{"formula": "NbIr3", "sg": "Pm-3m", "case": "uniaxially strained by +3% along [110]", "experiment": "unstrained NbIr3 (Pm-3m): volume = 14.72 Å³/atom (diffraction)", "xc": "r2SCAN", "volume [Å³/atom]": 15.1}
{"formula": "Sr6S5Se", "sg": "C2/m", "xc": "PET-MAD-S 1.6 (machine-learned potential)", "volume [Å³/atom]": 28.2}
{"formula": "MnPd5", "sg": "P-62m", "xc": "SevenNet-0 (machine-learned potential)", "remark": "not the ground state", "volume [Å³/atom]": 15.3}
{"formula": "h-BN-type MgO", "case": "(11-20) biaxial strain, ε = -0.75%", "experiment": "unstrained MgO (Fm-3m): volume = 9.33 Å³/atom (diffraction)", "xc": "rigid-ion Morse (force field)", "volume [Å³/atom]": 11.2}
{"formula": "YGe2TaO8", "sg": "I-4m2", "xc": "r2SCAN+D3(BJ)", "volume [Å³/atom]": 11.8}
{"formula": "Ga2S2Te", "sg": "Cc", "case": "+1.5% uniaxial strain along [100]", "xc": "r2SCAN+SOC", "volume [Å³/atom]": 26.3}
{"formula": "Ti4InGa", "sg": "C2/m", "xc": "AM05", "volume [Å³/atom]": 16.9}
{"formula": "BeZnSTe", "sg": "R3m", "case": "+0.8% uniaxial strain along [0001]", "xc": "r2SCAN", "volume [Å³/atom]": 21.4}
{"formula": "Ba2IrNiO6", "sg": "Fm-3m", "case": "(001) biaxial strain, ε = +3%", "xc": "PET-OMat-S (machine-learned potential)", "volume [Å³/atom]": 14.0}
{"formula": "TiCu3", "sg": "Pmmn", "case": "-1.5% uniaxial strain along [100]", "xc": "LDA", "volume [Å³/atom]": 12.0}
{"formula": "RbAlTe2", "sg": "C2/c", "xc": "LDA", "volume [Å³/atom]": 35.5}
{"formula": "TiTaGe", "sg": "I4/mmm", "xc": "r2SCAN", "volume [Å³/atom]": 17.0}
{"formula": "Y2GeS", "sg": "I-42d", "xc": "PET-MAD-S 1.6 (machine-learned potential)", "volume [Å³/atom]": 31.8}
{"formula": "Al2NP", "sg": "P-4m2", "xc": "LDA", "volume [Å³/atom]": 14.5}
{"formula": "Ti6PtGa", "sg": "Pm-3", "xc": "rSCAN", "volume [Å³/atom]": 16.0}
{"formula": "Nb2Al", "sg": "I4/mmm", "xc": "HSE06", "volume [Å³/atom]": 17.3}
{"formula": "Ga3NAs2", "sg": "Imm2", "xc": "HSE06", "volume [Å³/atom]": 18.4}
{"formula": "Pt7Cu", "sg": "Fm-3m", "experiment": "volume = 14.77 Å³/atom (diffraction)", "xc": "rev-vdW-DF2", "volume [Å³/atom]": 15.1}
{"formula": "La2Zn3Hg3Si2", "sg": "C2", "xc": "PBEsol", "volume [Å³/atom]": 20.3}
{"formula": "InGa4P2Sb3", "sg": "R3m", "case": "at 4 GPa", "xc": "HSE06", "volume [Å³/atom]": 25.0}
{"formula": "Cd9Li", "sg": "P4/mmm", "xc": "r2SCAN+SOC", "volume [Å³/atom]": 20.9}
{"formula": "CoPt5Ni2", "sg": "I4/mmm", "xc": "PET-OMat-S (machine-learned potential)", "volume [Å³/atom]": 14.0}
{"formula": "CaAg2AlS4", "sg": "I-42m", "xc": "SevenNet-0 (machine-learned potential)", "volume [Å³/atom]": 21.2}
{"formula": "AgSn2", "sg": "Fm-3m", "case": "(111) biaxial strain, ε = -0.8%", "xc": "HSE06", "volume [Å³/atom]": 25.5}
{"formula": "Sn2GeSTe2", "sg": "P3m1", "case": "under 2 GPa", "xc": "LDA", "volume [Å³/atom]": 25.7}
{"formula": "MnZnSn", "sg": "P4/nmm", "xc": "SevenNet-0 (machine-learned potential)", "remark": "not the ground state", "volume [Å³/atom]": 18.2}
{"formula": "AgAuSn8", "sg": "C222", "case": "(100) biaxial strain, ε = -1%", "xc": "PBEsol", "volume [Å³/atom]": 24.7}
{"formula": "ZnBe4SSe4", "sg": "I-4m2", "xc": "PET-MAD-S 1.6 (machine-learned potential)", "volume [Å³/atom]": 17.6}
{"formula": "2H-CuAlO2", "case": "(10-10) biaxial strain, ε = +1.6%", "experiment": "unstrained CuAlO2 (P63/mmc): volume = 9.99 Å³/atom (diffraction)", "xc": "MACE-MPA-0 (machine-learned potential)", "volume [Å³/atom]": 10.6}
{"formula": "K2Li2PtO4", "sg": "C2/m", "case": "+0.5% uniaxial strain along [001]", "xc": "HSE06", "volume [Å³/atom]": 12.1}
{"formula": "Ca2LaAl9", "sg": "R-3m", "xc": "LDA", "volume [Å³/atom]": 19.7}
{"formula": "BaCaScTaO6", "sg": "F-43m", "xc": "r2SCAN+D3(BJ)-ATM", "volume [Å³/atom]": 13.3}